At the MACE-MPA-0 (machine-learned potential) level, Hg$_3$SeTe$_2$ [I$\bar{4}$m2] shows a volume of 35.1 Å³ per atom.
According to PBE, RbP3C5 [Amm2] has a volume of 19.8 Å³ per atom.
At the PBEsol level, Sn2Si3C2Ge3 [R3m] (+2.4% biaxial strain in the (0001) plane) shows a volume of 19.7 Å³ per atom.
At the PBE+D3(BJ) level, SbB2As3 [P-6m2] (+2% biaxial strain in the (0001) plane) shows a volume of 21.5 Å³ per atom.
As measured, Zn (P63/mmc) has a volume of 15.21 Å³/atom (diffraction). According to PBEsol, hcp Zn [P63/mmc] has a volume of 14.1 Å³ per atom.
According to r2SCAN+rVV10, W2SeTe3 [P3m1] (at 6 GPa) has a volume of 22.0 Å³ per atom.
At the PET-OMat-S+D3(BJ) (machine-learned potential) level, stannite SnCdCu$_2$S$_4$ [I$\bar{4}$2m] shows a volume of 20.8 Å³ per atom.
Experimentally, GaFe3 (Pm-3m) has a volume of 12.45 Å³/atom (diffraction). At the PBE level, L12 GaFe$_3$ shows a volume of 12.2 Å³ per atom.